Simulation summary

[PET-OMat-S (machine-learned potential)] NiAgBi2 (P-3m1): second-order elastic constant C44 = 29.89 GPa, isotropic Poisson ratio (VRH) = 0.334, longitudinal sound velocity v_l (polycrystalline) = 3.030 km s⁻¹, shear sound speed (polycrystalline) = 1.513 km s⁻¹, θ_D^el = 177.2 K
[PET-MAD-S 1.6 (machine-learned potential)] SrCaTe4 (P4/nbm): second-order elastic constant C44 = 20.39 GPa, highest Γ-point phonon frequency of the simulation cell = 186.4 cm-1, isotropic Poisson ratio (VRH) = 0.264, longitudinal sound velocity v_l (polycrystalline) = 3.456 km s⁻¹, shear sound speed (polycrystalline) = 1.956 km s⁻¹, θ_D^el = 201.6 K
[PET-MAD-S 1.6 (machine-learned potential)] MoIr5Al4 (P4/mmm): second-order elastic constant C44 = 152.2 GPa, isotropic Poisson ratio (VRH) = 0.258, longitudinal sound velocity v_l (polycrystalline) = 5.264 km s⁻¹, shear sound speed (polycrystalline) = 3.006 km s⁻¹, θ_D^el = 415.0 K
[EAM (force field)] Ag5Cu4 (P-3m1): second-order elastic constant C44 = 31.39 GPa, isotropic Poisson ratio (VRH) = 0.357, longitudinal sound velocity v_l (polycrystalline) = 4.343 km s⁻¹, shear sound speed (polycrystalline) = 2.046 km s⁻¹, θ_D^el = 278.8 K
[PET-OMAD-S (machine-learned potential)] YTiNbIr2 (I-4m2): second-order elastic constant C44 = 35.86 GPa, isotropic Poisson ratio (VRH) = 0.371, longitudinal sound velocity v_l (polycrystalline) = 4.553 km s⁻¹, shear sound speed (polycrystalline) = 2.061 km s⁻¹, θ_D^el = 257.6 K
[SevenNet-0+D3(BJ) (machine-learned potential)] ferroelectric LiNbO3: second-order elastic constant C44 = 45.99 GPa, isotropic Poisson ratio (VRH) = 0.291, longitudinal sound velocity v_l (polycrystalline) = 6.126 km s⁻¹, shear sound speed (polycrystalline) = 3.325 km s⁻¹, θ_D^el = 500.4 K [measured: C44 60 GPa (single crystal), Poisson's ratio 0.25, longitudinal speed of sound 7.4 km/s, transverse speed of sound 3.57 km/s, Debye temperature 560 K (hexagonal, single crystal)]
[PET-OMat-S (machine-learned potential)] Fe3Pt2Pd (P4/mmm): second-order elastic constant C44 = 172.2 GPa, isotropic Poisson ratio (VRH) = 0.101, longitudinal sound velocity v_l (polycrystalline) = 4.586 km s⁻¹, shear sound speed (polycrystalline) = 3.054 km s⁻¹, θ_D^el = 422.1 K
[PET-OMat-S (machine-learned potential)] IrRhCoAl3 (P4mm): second-order elastic constant C44 = 119.6 GPa, isotropic Poisson ratio (VRH) = 0.267, longitudinal sound velocity v_l (polycrystalline) = 6.048 km s⁻¹, shear sound speed (polycrystalline) = 3.411 km s⁻¹, θ_D^el = 480.9 K
[rVV10] InGeTe (R-3m): second-order elastic constant C44 = 10.97 GPa, isotropic Poisson ratio (VRH) = 0.266
[PBEsol] TiWMoAl (F-43m): second-order elastic constant C44 = 98.84 GPa, isotropic Poisson ratio (VRH) = 0.401
[PET-MAD-S 1.6 (machine-learned potential)] Pt2Pd3Cu (P4/mmm): second-order elastic constant C44 = 63.51 GPa, isotropic Poisson ratio (VRH) = 0.370, longitudinal sound velocity v_l (polycrystalline) = 4.171 km s⁻¹, shear sound speed (polycrystalline) = 1.896 km s⁻¹, θ_D^el = 260.9 K
[PBEsol] V2MoMn (Fm-3m): second-order elastic constant C44 = 84.59 GPa, isotropic Poisson ratio (VRH) = 0.308, longitudinal sound velocity v_l (polycrystalline) = 6.920 km s⁻¹, shear sound speed (polycrystalline) = 3.643 km s⁻¹, θ_D^el = 519.3 K
[MACE-MPA-0 (machine-learned potential)] Hf6CuTe2 (P-62m): second-order elastic constant C44 = 63.40 GPa, isotropic Poisson ratio (VRH) = 0.337, longitudinal sound velocity v_l (polycrystalline) = 3.816 km s⁻¹, shear sound speed (polycrystalline) = 1.893 km s⁻¹, θ_D^el = 230.2 K
[PBEsol] HfPdAgAl (F-43m): second-order elastic constant C44 = 54.65 GPa, isotropic Poisson ratio (VRH) = 0.416
[EAM (force field)] Ta5Mo3 (P4/mmm): second-order elastic constant C44 = 94.23 GPa, isotropic Poisson ratio (VRH) = 0.329, longitudinal sound velocity v_l (polycrystalline) = 4.675 km s⁻¹, shear sound speed (polycrystalline) = 2.361 km s⁻¹, θ_D^el = 306.3 K
[PET-OMat-S (machine-learned potential)] Au3In3Sn (R-3): second-order elastic constant C44 = 7.32 GPa, isotropic Poisson ratio (VRH) = 0.441, longitudinal sound velocity v_l (polycrystalline) = 2.495 km s⁻¹, shear sound speed (polycrystalline) = 0.810 km s⁻¹, θ_D^el = 93.12 K
[MACE-MPA-0 (machine-learned potential)] ScTiVIr2 (I-4m2) (remark: doubtful: it relaxed to a cell whose proportions differ from the given one's by over 8%): second-order elastic constant C44 = 31.92 GPa, isotropic Poisson ratio (VRH) = 0.388, longitudinal sound velocity v_l (polycrystalline) = 4.417 km s⁻¹, shear sound speed (polycrystalline) = 1.887 km s⁻¹, θ_D^el = 242.9 K
[PET-OMat-S (machine-learned potential)] IrCo4 (I4/mmm): second-order elastic constant C44 = 155.7 GPa, isotropic Poisson ratio (VRH) = 0.253, longitudinal sound velocity v_l (polycrystalline) = 5.157 km s⁻¹, shear sound speed (polycrystalline) = 2.966 km s⁻¹, θ_D^el = 432.0 K
[PET-MAD-S 1.6 (machine-learned potential)] Sc5Ag4Al (P4/mmm): second-order elastic constant C44 = 54.25 GPa, isotropic Poisson ratio (VRH) = 0.290, longitudinal sound velocity v_l (polycrystalline) = 4.728 km s⁻¹, shear sound speed (polycrystalline) = 2.572 km s⁻¹, θ_D^el = 315.2 K
[EAM (force field)] Ti3MoAl2 (P-3m1): second-order elastic constant C44 = 24.77 GPa, isotropic Poisson ratio (VRH) = 0.365, longitudinal sound velocity v_l (polycrystalline) = 5.611 km s⁻¹, shear sound speed (polycrystalline) = 2.586 km s⁻¹, θ_D^el = 332.9 K
[PBEsol] TiNb2Mo (F-43m): second-order elastic constant C44 = 23.41 GPa, isotropic Poisson ratio (VRH) = 0.414, longitudinal sound velocity v_l (polycrystalline) = 5.246 km s⁻¹, shear sound speed (polycrystalline) = 2.004 km s⁻¹, θ_D^el = 266.3 K [measured: TiNb2Mo (alloy, Im-3m): Debye temperature 322 K (calorimetric, T^3 term of low-temperature heat capacity)]
[PET-OMAD-S+D3(BJ) (machine-learned potential)] Cd4ZnS4Te (R3m): second-order elastic constant C44 = 13.61 GPa, isotropic Poisson ratio (VRH) = 0.378, longitudinal sound velocity v_l (polycrystalline) = 3.970 km s⁻¹, shear sound speed (polycrystalline) = 1.756 km s⁻¹, θ_D^el = 203.2 K
[MACE-MPA-0 (machine-learned potential)] Ti3Ru2Sn3 (P-62m): second-order elastic constant C44 = 49.53 GPa, isotropic Poisson ratio (VRH) = 0.319, longitudinal sound velocity v_l (polycrystalline) = 4.867 km s⁻¹, shear sound speed (polycrystalline) = 2.509 km s⁻¹, θ_D^el = 320.8 K
[MACE-MPA-0 (machine-learned potential)] InAlSb2 (P3m1): second-order elastic constant C44 = 18.25 GPa, isotropic Poisson ratio (VRH) = 0.300, longitudinal sound velocity v_l (polycrystalline) = 3.836 km s⁻¹, shear sound speed (polycrystalline) = 2.049 km s⁻¹, θ_D^el = 212.6 K
[SevenNet-l3i5 (machine-learned potential)] Sc4AuGa3 (P4/mmm): second-order elastic constant C44 = 26.48 GPa, isotropic Poisson ratio (VRH) = 0.423, longitudinal sound velocity v_l (polycrystalline) = 3.932 km s⁻¹, shear sound speed (polycrystalline) = 1.435 km s⁻¹, θ_D^el = 180.9 K
[MACE-MPA-0 (machine-learned potential)] ZrTi6N7 (R-3m): second-order elastic constant C44 = 177.6 GPa, isotropic Poisson ratio (VRH) = 0.246
[PET-MAD-S 1.6 (machine-learned potential)] Ta5W4Pd (P4/mmm): second-order elastic constant C44 = 73.05 GPa, isotropic Poisson ratio (VRH) = 0.350, longitudinal sound velocity v_l (polycrystalline) = 3.966 km s⁻¹, shear sound speed (polycrystalline) = 1.907 km s⁻¹, θ_D^el = 249.2 K
[PET-OMat-S (machine-learned potential)] Fe4CoAl (P4/mmm): second-order elastic constant C44 = 112.7 GPa, isotropic Poisson ratio (VRH) = 0.254, longitudinal sound velocity v_l (polycrystalline) = 5.728 km s⁻¹, shear sound speed (polycrystalline) = 3.292 km s⁻¹, θ_D^el = 480.4 K
[r2SCAN] Zn2Pt3Si (R-3m): second-order elastic constant C44 = 29.29 GPa, isotropic Poisson ratio (VRH) = 0.373, longitudinal sound velocity v_l (polycrystalline) = 4.310 km s⁻¹, shear sound speed (polycrystalline) = 1.942 km s⁻¹, θ_D^el = 262.1 K
[rVV10] Ca2MnI6 (P-31m): second-order elastic constant C44 = 5.88 GPa, maximum local spin moment = 4.540 μ_B, isotropic Poisson ratio (VRH) = 0.289
[PET-MAD-S 1.6 (machine-learned potential)] TaNbSn (I4mm): second-order elastic constant C44 = 76.19 GPa, isotropic Poisson ratio (VRH) = 0.301, longitudinal sound velocity v_l (polycrystalline) = 4.762 km s⁻¹, shear sound speed (polycrystalline) = 2.539 km s⁻¹, θ_D^el = 315.4 K
[PET-OMat-S (machine-learned potential)] Sc3HfC2S2 (P3m1): second-order elastic constant C44 = 96.92 GPa, isotropic Poisson ratio (VRH) = 0.208, longitudinal sound velocity v_l (polycrystalline) = 6.947 km s⁻¹, shear sound speed (polycrystalline) = 4.220 km s⁻¹, θ_D^el = 559.6 K